First-principles data

Compound & Space group & System & Method & Remark & Calculated E$_{gap}$ [eV] & observed \\
\hline
Ni$_5$Al & P$\bar{6}$2m & (10$\bar{1}$0) surface plane, 3.7 Å thick & HISS & - & 0.00 & - \\
Cu$_2$GeSeTe$_2$ & Imm2 & - & HSE12s & - & 0.00 & - \\
SrNi2F6 & P-31m & - & r²SCAN & - & 3.40 & - \\
BaHBrCl & Pm & - & r²SCAN & - & 5.63 & - \\
RhPt$_5$ & Cmmm & (100) surface plane, 3.9 Å thick & PBEsol & - & 0.00 & - \\
Sb$_2$SeTe$_2$ & P2/m & - & SG4 & doubtful: the gap is so narrow that the bands may be crossed or inverted & 0.13 & Sb2SeTe2 (alloy, R-3m): band gap 0.42 eV (98 K, FTIR) \\
Sr2CdO3 & P-3m1 & (10-10) surface, 9.2 Å film & HSE06 & - & 2.69 & - \\
Cs$_2$MgCdSbAs & I2$_1$2$_1$2$_1$ & - & LDA & - & 0.40 & - \\
AlIn$_5$Ga$_2$Te$_2$Se$_6$ & Pm & - & HSE06+D3(BJ) & - & 0.89 & - \\
PdPt$_3$P$_2$Te$_6$ & C2/m & - & HSE12 & - & 0.00 & - \\
In2GaBNP3 & P1 & - & HSE06 & - & 0.78 & - \\
Cu$_2$CrS$_4$ & P$\bar{4}$2m & two-dimensional crystal, 3-layer slab & HISS & - & 1.44 & - \\
RaO & P6$_3$/mmc & (11$\bar{2}$0) surface plane, 7.8 Å thick & HSE06 & - & 1.87 & - \\
YGe$_3$ & Cmcm & (110) surface plane, 3.9 Å thick & HISS & - & 0.00 & - \\
Zr$_3$CP & Cmcm & (100) surface plane, 6.9 Å thick & BLYP & - & 0.00 & - \\
Sn$_2$SiGeO$_8$ & C2 & - & PBEsol & - & 2.63 & - \\
Mg$_2$Ni$_4$C & I4$_1$/amd & (001) surface plane, 16.8 Å thick & BEEF-vdW & - & 0.00 & - \\
Hf2Ti2BiSb & I4mm & - & vdW-DF3-opt1 & - & 0.00 & - \\
NbPt & Pmma & (100) surface plane, 11.5 Å thick & r2SCAN+SOC & - & 0.00 & bulk NbPt (phase not stated): band gap 0 eV (a metal, no gap) \\
Fr4RbBr5 & Immm & (010) surface, 10.9 Å film & sX-LDA & - & 4.47 & - \\
CsHg2TlTe2Se2 & C2 & - & HSE06 & - & 1.98 & - \\
Zr$_6$MoAg & C2/m & (100) surface plane, 11.6 Å thick & r2SCAN+SOC & - & 0.00 & - \\
Rb$_2$SrSnTe$_4$ & I$\bar{4}$2m & - & r²SCAN & - & 1.48 & - \\
Sr$_2$Zn$_6$Ga$_3$ & P$\bar{6}$2m & (10$\bar{1}$0) surface plane, 20.0 Å thick & HSE06 & - & 0.00 & - \\
Pt$_6$AuCu$_5$ & Immm & (001) surface plane, 11.6 Å thick & GAM & - & 0.00 & - \\
NbW2 & Cmmm & (010) surface, 13.5 Å film & PBEsol & - & 0.00 & - \\
V4Mo & - & (0001) film, about 9 Å thick ({111} on the underlying cubic axes) & r2SCAN+SOC & - & 0.00 & - \\
InSbTe2 & R3m & (11-20) surface, 10.7 Å film & sX-LDA & - & 0.15 & - \\
FrGaSSe & P$\bar{1}$ & (100) surface plane, 16.6 Å thick & r²SCAN & - & 2.81 & - \\
IrAg2CuAl4 & P3m1 & (11-20) surface, 6.3 Å film & HSE06 & - & 0.00 & - \\
Pd$_8$Te & - & (110) surface slab, t ≈ 12 Å, outermost Pd atoms replaced with Cu & HSE06 & - & 0.00 & - \\
BaPdCl4 & Pbcn & - & HSE06 & - & 3.11 & - \\